Simulation summary

Compound & Space group & Case & measured & Theory & Remark & Average volume per atom [Å³ per atom] \\
\hline
Ag1 N1 Sn1 Sr2 & P4/mmm & - & - & r2SCAN & - & 25 \\
YScAl2N4 & C2/m & +2.4% biaxial strain in the (010) plane & - & MACE-MPA-0+D3(BJ) (machine-learned potential) & - & 11 \\
LaAg4In & F-43m & - & - & MACE-MPA-0 (machine-learned potential) & - & 22 \\
Al6 As1 P3 Sb2 & P3m1 & ε_[0001] = +0.5%, uniaxial & - & mBEEF & - & 24 \\
Pt3RhCu2Al6 & I4mm & -2% biaxial strain in the (001) plane & - & r2SCAN & - & 14 \\
Cd1 La2 O6 Si1 & R$\bar{3}$ & - & - & HSE06 & - & 12 \\
Ge4 Si1 Sn1 & Imm2 & under 3 GPa & - & PBEsol & - & 23 \\
Cu1 Ga1 Se1 Te1 & I2$_{1}$2$_{1}$2$_{1}$ & - & - & HISS & - & 25 \\
ZrGe5N8 & R-3m & - & - & r2SCAN & - & 11 \\
Fe1 Nb2 V3 & R$\bar{3}$m & - & - & r2SCAN & - & 14 \\
Al1 Bi3 Ga4 P2 & R3m & - & - & PBEsol & - & 27 \\
pyrophanite (TiMnO$_{3}$) & - & - & volume = 10.89 Å³/atom (diffraction) & MACE-MPA-0 (machine-learned potential) & not the ground state & 11 \\
Ba1 Mg1 O2 & P4/nmm & - & - & MACE-MPA-0 (machine-learned potential) & - & 16 \\
Ag1 Al1 Se1 Te1 & I2$_{1}$2$_{1}$2$_{1}$ & - & - & SCAN & - & 27 \\
As1 In5 N2 P2 & R3m & - & - & r2SCAN+SOC & - & 22 \\
Ba2 La1 O6 Ru1 & R$\bar{3}$ & ε_[11$\bar{2}$0] = +2%, uniaxial & unstrained Ba2 La1 O6 Ru1 (P-1): volume = 15.59 Å³/atom (diffraction) & PBEsol & not the ground state & 15 \\